With PBE+D3(BJ), we obtain for NaCl-type rubidium bromide (-3% [001] uniaxial strain, lateral dimensions fixed) a theoretical E_g of 4.4 eV. As measured, unstrained RbBr (NaCl structure, Fm-3m) has a band gap of 7.51 eV.
Calculations on monoclinic Au10NiPb3O12 (C2) with r2SCAN yield a net magnetic moment μ of 0.1 μB/atom.
With PBE+SOC, we obtain for SrTiO3 (P4mm) an atomic volume of 12 Å³/atom. Experimentally, SrTiO3 (Pm-3m) has a volume of 11.91 Å³/atom (diffraction).
Calculations on TiAl3-type TaGa3 with LDA yield an average DOS within approximately ±0.2 eV of the Fermi level of 0.244 states/eV per atom and a Fermi velocity averaged over the Fermi surface of 4.385 10⁵ m/s.